First-principles data

With HSEsol, we obtain for the (11-20) surface plane of hexagonal ScY2AlO6 in P-6m2, hexagonal (7.1 Å film) an electron affinity of 1.54 eV.
With PBE+D3(BJ), we obtain for a free-standing 2D crystal of monoclinic AgCuI2 in P2_1/m, monoclinic (1 layer) an electron affinity of 3.24 eV.
Calculations on a (110) thin film of InN (indium nitride) (about 11 Å thick) with DFT (PBEsol) yield an electron affinity of 4.86 eV.
With HSE06@PBE, we obtain for the (100) surface plane of tetragonal ZrOSe in P4/nmm, tetragonal (9.1 Å film) an electron affinity of 3.65 eV.
With DFT-LDA, we obtain for a free-standing 2D crystal of monoclinic BiSbN2F2 in C2/c, monoclinic (2 layers) an electron affinity of 5.13 eV.
Calculations on the (110) surface plane of cubic cadmium telluride in F-43m, cubic (11.4 Å film) with DFT (PBEsol) yield an electron affinity of 3.93 eV. When CdTe (zinc blende, F-43m) is measured, the electron affinity is 4.3 eV.
With r²SCAN+rVV10, we obtain for a sheet of 1T-SnSe2 in P-3m1 (2 layers) an electron affinity of 5.37 eV. When SnSe2 (P-3m1) is measured, the electron affinity is 5.18 eV (n-type).
With r²SCAN+D3(BJ), we obtain for a free-standing 2D crystal of ordered CdI1.5Cl0.5 an electron affinity of 3.94 eV.
Calculations on the (001) surface plane of rocksalt tin telluride in Fm-3m, cubic (9.6 Å film) with DFT-LDA yield an electron affinity of 4.12 eV. Experiment gives SnTe (cubic, Fm-3m) an electron affinity of 4.5 eV (298 K).
Calculations on a sheet of Sb2SeTe2 in R3m (3 layers) with DFT-LDA (remark: doubtful) yield an electron affinity of 5.39 eV.
With DFT (PBE), we obtain for the (001) surface plane of stishovite (silica) (4.0 Å film) an electron affinity of 5.08 eV. When SiO2 (phase not stated) is measured, the electron affinity is 0.9 eV.
Calculations on the (110) surface plane of rocksalt strontium telluride in Fm-3m, cubic (4.7 Å film) with HSEsol yield an electron affinity of 2.16 eV. As measured, SrTe (Fm-3m) has an electron affinity of 2.4 eV (temperature dependence of conductivity and thermionic emission).
With optB88-vdW, we obtain for a free-standing 2D crystal of monoclinic ordered GeS0.5Se0.5 in P2_1/m, monoclinic (1 layer) an electron affinity of 3.40 eV.
With DFT (PBE), we obtain for the (10-10) surface plane of w-boron nitride in P6_3mc, hexagonal (4.4 Å film) an electron affinity of 1.23 eV. When BN (cubic, F-43m) is measured, the electron affinity is -0.3 eV.
With r2SCAN meta-GGA, we obtain for the (110) surface plane of cubic aluminum antimonide (13.1 Å film) an electron affinity of 4.11 eV. When it is measured, the electron affinity is 3.65 eV (single crystal, (110) face, photoelectric threshold minus gap).
With DFT-LDA, we obtain for the (11-20) surface plane of rhombohedral La2GaAlO6 in R-3, rhombohedral (10.8 Å film) an electron affinity of 3.23 eV.